We ran DFT-PBEsol on NbO2 in Pa-3, No. 205 and found that its electronic density of states near the Fermi level (within about 0.4 eV) is 0.814 states/eV per atom.
When scheelite-type YVO4 in I41/a, No. 88 (-2.4% (100) biaxial strain) is calculated with RS-DDH, the calculated VBM–CBM gap is 4.7 eV. As measured, unstrained YVO4 (zircon, I41/amd) has a band gap of 3.8 eV (single crystal, optical absorption and reflectance).